First-principles data

- ilmenite-type cadmium metastannate: evGW0 from r²SCAN least direct gap by evGW0 3.38 eV; vs lab value: band gap = 3.07 eV (ilmenite)
- Sr3Sn2O7 [Cmc21]: evGW0 from r²SCAN least direct gap by evGW0 5.12 eV
- LiMg₂Al₂PTe₄ [C2, monoclinic]: evGW0 from r²SCAN least direct gap by evGW0 3.91 eV
- 2H delafossite AuAlO₂: evGW0 from r²SCAN least direct gap by evGW0 2.90 eV
- In2VO4(PO4) [Amm2]: evGW0 from r²SCAN least direct gap by evGW0 5.86 eV
- LaZrTaO₆ [Pna2₁, orthorhombic]: evGW0 from r²SCAN least direct gap by evGW0 6.48 eV
- lanthanum niobate [I4₁/amd, tetragonal]: evGW0 from r²SCAN least direct gap by evGW0 6.94 eV; vs lab value: LaNbO4 (monoclinic fergusonite, C2/c): band gap = 4.35 eV (powder, UV-vis diffuse reflectance)
- cesium hexafluorogermanate [Fm3̄m, cubic]: evGW0 from r²SCAN least direct gap by evGW0 12.01 eV
- BaHgSe [P6₃/mmc, hexagonal]: evGW0 from r²SCAN least direct gap by evGW0 1.36 eV
- Ge3Si [P3m1]: evGW0 from r²SCAN least direct gap by evGW0 0.84 eV
- ordered GaSb₀.₅P₀.₅ [I4̄2d, tetragonal]: evGW0 from r²SCAN least direct gap by evGW0 1.80 eV
- ordered SrSe₀.₅S₀.₅ [R3̄m, rhombohedral]: evGW0 from r²SCAN least direct gap by evGW0 4.90 eV